First-principles data

compound; symmetry; case; functional; remark; result; experiment
Ca₃Ga₃Al; C2/m; -; r²SCAN; -; volume 24.2 Å³ per atom; -
Sc₂Zr₃Ge₄; P2₁/c; -; r²SCAN; -; energy of formation -0.90 eV per atom; -
(112̄2)-oriented Ti₅Ga₃ surface; P6₃/mcm; -; RPBE; -; adsorption energy of H by RPBE -1.089 eV; -
witherite (BaCO₃); -; (1 0 1)-oriented surface; r2SCAN+rVV10; -; ionization potential 5.25 eV; -
ε-Ti₂N; -; -; r²SCAN; -; "shear modulus 123 GPa; Young's modulus 309 GPa"; -
Y₃GaS₂; Cmcm; -; r2SCAN+rVV10; -; "shear modulus 51 GPa; Young's modulus 129 GPa"; -
iridarsenite (IrAs₂); -; -; HSE06; -; theoretical least direct gap 1.61 eV; -
(1 0 5)-oriented BiGa₂Te₃ surface; Immm; -; RPBE; perhaps lowered by a distortion; surface energy 0.06 J/m²; -
powellite (CaMoO₄); -; -; HSE06 with spin-orbit coupling where it matters, over all directions; -; mean electron mass 2.79 electron masses; -
(101̄1)-oriented Sc₉Mg₃O₂ surface; P3̄m1; -; r²SCAN; on the Sc3O side of (10−11), nearest to Sc; "barrier to splitting adsorbed H2 in r2SCAN 0.17 eV; energy of H2's fragments side by side in r2SCAN -1.73 eV; transition-state energy for splitting H2 in r2SCAN -0.15 eV"; -
GaAl₂Te₃; C2/m; -; r2SCAN+rVV10; -; "density 4.50 g/cm³; energy above competing phases 0 meV/atom; cohesive energy 3.45 eV/atom"; -
(1 1 0)-oriented AcAu₂Cd₄ surface; P4₂/mnm; -; r²SCAN; -; surface energy 0.83 J/m²; -
Y₂MnSe₄; Fd3̄m; -; r2SCAN+U; -; energy of formation -1.83 eV per atom; -
Sr4Zr3O10; Pbca; -; r²SCAN; -; energy of formation -3.52 eV per atom; -
(1 1 1̄)-oriented MnFe₄Ga surface; P1̄; -; r²SCAN; -; work function 4.15 eV; -
SrTi(PO₄)₂; C2/c; -; HSE06; -; theoretical least direct gap 4.56 eV; -
In2SnTe; I-42d; -; r2SCANh; -; theoretical band gap 0.45 eV; -
(2 0 1)-oriented LuRuB₂ surface; Pnma; -; r²SCAN; -; surface energy 2.46 J/m²; -
MgCd2Te3; I-4m2; -; r2SCAN+rVV10; -; net moment 0.00 μB per atom; -
V₆CN₂; P3̄1m; -; r²SCAN; -; bulk modulus 279 GPa; -
Ta; Im3̄m; -; r2SCAN+rVV10; -; volume 17.9 Å³ per atom; volume = 18.01 Å³/atom (diffraction)
chalcopyrite CdSnAs₂; -; -; the study of doping limits (r2SCAN, against HSE06's band edges); -; "n-type doping limit below the conduction-band bottom -0.92 eV; p-type doping limit above the valence-band top -0.09 eV"; -
Ti₅N₂; C2/c; -; r2SCAN+rVV10; -; bulk modulus 187 GPa; -
PbTb2I2; P-3m1; -; r2SCAN+rVV10; -; energy of formation -1.26 eV per atom; -